Calculated properties

| Compound | Space group | System | Theory | Remark | Result | experiment |
|---|---|---|---|---|---|---|
| Hf₇ZrN₆ | No. 6 | - | DFT-r2SCAN | - | DOS near EF (about ±0.4 eV) 0.326 states/eV per atom | - |
| Pd₅Cu₂Sb | No. 69 | substitutional Ni on the Cu site, 1 in 8 | DFT-PBEsol | - | DOS near EF (about ±0.4 eV) 0.669 states/eV per atom; near-EF spin polarization -11.95 %; total magnetization of the cell 0.942 Bohr magnetons; maximum local spin moment 0.635 Bohr magnetons | - |
| Mg₃VRh₄ | No. 123 | - | PET-OMat-S (machine-learned potential) | - | formation energy per atom -0.46 eV/atom | - |
| Ru₄Al₃B₂ | No. 123 | neutral C interstitial, 36-atom cell, from the pure elements | r²SCAN+D3(BJ)-ATM | - | formation enthalpy 2.75 eV | - |
| MgLaSn | No. 129 | neutral Mg antisite on the Sn site, 24-atom cell, from the pure elements | mBEEF | doubtful: it includes the strain energy of another functional's geometry | formation enthalpy 1.98 eV | - |
| Hf₂VS₃Se₃ | No. 1 | neutral Se monovacancy (site 2 of 3), 36-atom cell | rVV10 | - | DOS near EF (about ±0.4 eV) 0.314 states/eV per atom; near-EF spin polarization 79.21 %; total magnetization of the cell 6 Bohr magnetons; maximum local spin moment 1.574 Bohr magnetons | - |
| Cs2SnBr2Cl4 | I4/mmm | - | DFT-r2SCAN | - | lattice parameter along the a axis 7.616 Å; cell length c 10.44 Å | - |
| Sc₂Ir₃Rh₃B₄ | No. 10 | substitutional Pt on the Ir site (site 1 of 2), 1 in 6 | DFT-r2SCAN | - | energy of substitution 0.14 eV | - |
| HfWC | No. 157 | - | DFT-r2SCAN | - | DOS near EF (about ±0.4 eV) 0.429 states/eV per atom | - |
| NdSBr | P21/c | - | DFT-PBEsol | - | formation energy per atom -2.08 eV/atom | - |
| Ta₂WSe₄Te₂ | No. 156 | neutral Se monovacancy (site 3 of 4), 36-atom cell | BEEF-vdW | doubtful: the cells may differ in a second way, such as a distortion that only some of them made, so their differences needn't come from the stated change | DOS near EF (about ±0.4 eV) 0.459 states/eV per atom | - |
| MnHgTe₂ | No. 166 | - | DFT (LDA) | - | DOS near EF (about ±0.4 eV) 0.453 states/eV per atom; near-EF spin polarization 16.66 %; maximum local spin moment 3.619 Bohr magnetons | - |
| Ba₂F₂BrI | No. 99 | substitutional S on the Br site, 1 in 4 | r²SCAN+D3(BJ)-ATM | - | total magnetization of the cell 1 Bohr magnetons; maximum local spin moment 0.843 Bohr magnetons | - |
| Ca₄IrCu(001) surface | No. 15 | 5.3 Å film | DFT-PBEsol | - | work function φ 2.57 eV | - |
| Ni2CuAl | Pmmm | (110) surface, 4.1 Å film | DFT-HSE06 | - | work function φ 4.61 eV | - |
| Mg₂Cd₂HgS₅(010) surface | No. 8 | 6.1 Å film | DFT-HSE06 | - | calculated band gap Eg 3.01 eV | - |
| Li₄PtO₄ | No. 87 | - | DFT (LDA) | doubtful: it includes the strain energy of another functional's geometry | formation energy per atom -1.72 eV/atom | - |
| Sr₁₉YAg₈Zn₄ | No. 8 | - | DFT-PBEsol | - | DOS near EF (about ±0.4 eV) 0.843 states/eV per atom | - |
| HfPt2S3Se3 | P3m1 | Te substituting for Se (site 2 of 3), 1 in 12 | r²SCAN+D3(BJ) | - | energy of substitution 1.04 eV | - |
| RuCo₂Al | - | (110) film, about 8 Å thick, with Ga for the outermost Al | DFT-PBEsol | - | magnetic moment 0.95 Bohr magnetons per atom | - |
| KAuCdS₂(010) surface | No. 13 | 10.7 Å film | r²SCAN+rVV10 | - | calculated Eg (direct) 2.656 eV | - |
| FeSeO₄ | No. 31 | substitutional N on the O site (site 1 of 3), 3.12% N | DFT-r2SCAN | not the ground state | total magnetization of the cell 33 Bohr magnetons; maximum local spin moment 3.686 Bohr magnetons | - |
| BSF | No. 38 | substitutional Br on the S site, 1 in 8 | DFT (LDA) | doubtful | total magnetization of the cell 0.000 Bohr magnetons; maximum local spin moment 0.000 Bohr magnetons | - |
| MgAu₅Al₂ | No. 65 | - | optPBE-vdW | - | formation energy per atom -0.34 eV/atom | - |
| Ba2Au2SnAs | P-6m2 | Ga substituting for As, 1 in 4 | DFT-r2SCAN | doubtful | energy of substitution 1.23 eV | - |
| alpha-AgGaO2 | R-3m | Cr substituting for Ga, 25% Cr | DFT-HSE06 | doubtful: two programs disagree under PBEsol | maximum local spin moment 2.894 Bohr magnetons | - |
| K2NiF4-type Ba₂ZrO₄ | - | substitutional Pb on the Zr site, 1 in 5 | DFT-r2SCAN | - | lattice parameter along the a axis 4.218 Å; cell length c 13.44 Å; mean distance between the dopant and its 6 nearest neighbours 2.166 Å; change in average atomic volume 0.819 % | - |
| Zr₃Ir₂PdAl₃ | - | (10-10) film, about 12 Å thick (on the ordered crystal's own axes), with Hf for the outermost Zr | optPBE-vdW | - | DOS near EF (about ±0.2 eV) 0.657 states/eV per atom | - |
| IrSb₂(010) surface | No. 14 | 6.6 Å film | DFT (LDA) | - | calculated band gap Eg 0.19 eV | bulk IrSb2 (P21/c): band gap 0.98 eV (polycrystal, from high-temperature transport measurements) |
| PbFe₂P₄O₁₄ | No. 2 | substitutional S on the O site (site 1 of 7), 1 in 28 | mBEEF | not the ground state | total magnetization of the cell 20 Bohr magnetons; maximum local spin moment 4.246 Bohr magnetons | - |
| MgZnGa₂Al₂O₈ | No. 44 | neutral O monovacancy (next to 1 Al, 2 Ga and 1 Mg), 28-atom cell | TASK | - | calculated max. energy gap near EF 3.022 eV; calculated highest occupied to lowest unoccupied eigenvalue gap 3.022 eV | - |
| La₂Pd₄InAl₃ | No. 21 | neutral Al monovacancy (5-fold site), 30-atom cell | HSEsol | - | DOS near EF (about ±0.4 eV) 0.506 states/eV per atom | - |